Computed values

DD-r²SCANH with spin-orbit coupling predicts that Cl6 Cs1 Sb1 (#166) has a computed E_gap of 4.3 eV.

r²SCAN+U predicts that Cr2 Cu1 O7 (#63) has an average volume per atom of 16 Å^3/atom.

DFT-r2SCAN predicts that Al1 O6 Ru1 Sr2 (#225) has a magnetisation μ0M of 0.00 T and an energy gain of the FM state over the most stable alternative spin configuration of -83 meV per magnetic atom.

r²SCAN+rVV10 predicts that H1 Na1 O1 (#57) has a formation energy of -1.5 eV atom⁻¹. Experiment gives H1 Na1 O1 (rhombic, Cmcm) a formation enthalpy of -425 kJ/mol (298 K).

r²SCAN+D3 gives orthorhombic MgC2O4·2H2O an average volume per atom of 10 Å^3/atom. When MgC2O4·2H2O (Fddd) is measured, the volume is 10.14 Å³/atom (290 K, diffraction).

r²SCAN+U gives Cs2CoO3 (I212121) a computed E_gap of 1.7 eV.

DFT-HSE06 predicts that Li1 Lu1 Se2 (#123) has an average volume per atom of 22 Å^3/atom.

DFT-PBE predicts that YFe6Co6 (Immm) has a magnetic moment per atom of 1.9 μB per atom.

DFT-r2SCAN predicts that N1 O2 Sr1 Ta1 (#46) has a volumetric mass density of 7.88 g/cm^3, an energy above the convex hull of competing phases of -33 meV/atom and an atomization energy per atom of 6.72 eV atom⁻¹.

DFT-r2SCAN gives Ba2 Ca2 Fe4 O9 (#139) a formation energy of -2.3 eV atom⁻¹.

DFT-r2SCAN predicts that Ba1 Li1 Sb1 (#194) has a formation energy of -1.2 eV atom⁻¹.

r²SCAN+U gives Ba1 Fe1 O6 Ra1 W1 (#131) a magnetic moment per atom of 0.0 μB per atom.

DFT-r2SCAN gives Cr1 Mg1 Pt4 Ti2 (#139) a largest atomic magnetic moment of 3.12 Bohr magnetons, a magnetisation μ0M of 0.21 T, a magnitude of the spin polarization at the Fermi level of 57 % and an energy gain of the FM state over the most stable alternative spin configuration of 94 meV per magnetic atom.

DFT-r2SCAN gives Fe4 Hf1 Mn1 (#216) a magnetic moment per atom of 1.9 μB per atom.

DFT-r2SCAN predicts that As4 Ca2 Ni3 (#99) has an average volume per atom of 18 Å^3/atom.

DFT-HSE06 predicts that Au1 K5 Sb2 (#166) has a computed direct gap Eg^dir of 1.67 eV.